Computed values

TaVN2 (P3m1, No. 156) / DFT (LDA) / mean atomic volume 11.4 Å³ per atom
BaSrRu2O6 (Fm-3m, No. 225), P = 7.5 GPa / DFT-PBE / mean atomic volume 12.3 Å³ per atom
FeHg3OF6 (P6_3mc, No. 186) / PBE+U / mean atomic volume 15.2 Å³ per atom
gamma-indium(II) selenide (R3m, No. 160), P = 4.5 GPa / PET-OMAD-S+D3(BJ) (machine-learned potential) / mean atomic volume 24.8 Å³ per atom
Hf2ZrO6 (P-3m1, No. 164), P = 15 GPa / DFT-r2SCAN / mean atomic volume 10.2 Å³ per atom
KAgO (I4/mmm) / PET-MAD-S 1.6 (machine-learned potential) / mean atomic volume 22.0 Å³ per atom; vs lab value: volume 22.40 Å³/atom (diffraction)
Zn6SeTe5 (P3m1, No. 156) / DFT-PBEsol / mean atomic volume 27.0 Å³ per atom
MnIr3O4F6 (Fm-3m) / PBE+U / mean atomic volume 11.2 Å³ per atom
CuZn2O3 (P63mc) / MACE-MPA-0 (machine-learned potential) / mean atomic volume 12.2 Å³ per atom
AgCuMn2As2 (Pm, No. 6), -1.5% [100] uniaxial strain / DFT-PBE / mean atomic volume 16.0 Å³ per atom
ZrMoCl4 (P2/m, No. 10) / rev-vdW-DF2 / mean atomic volume 19.8 Å³ per atom
ordered RuGe0.25Si0.75 (R3, No. 146) / DFT-r2SCAN / mean atomic volume 13.3 Å³ per atom
β-quartz silicon(IV) oxide, P = 4 GPa / rSCAN / mean atomic volume 13.3 Å³ per atom; vs lab value: SiO2 (P6222) at ambient pressure: volume 13.23 Å³/atom (diffraction)
ordered SnSe0.2Te0.8 (R-3m, No. 166), +1% isotropic strain within the (0001) plane / MACE-MPA-0 (machine-learned potential) / mean atomic volume 31.9 Å³ per atom
WNbCSi (R3m, No. 160), +3.6% isotropic strain within the (0001) plane / DFT-r2SCAN / mean atomic volume 14.0 Å³ per atom
GeSi2C2Sn (Imm2), at 3 GPa / LAK / mean atomic volume 15.1 Å³ per atom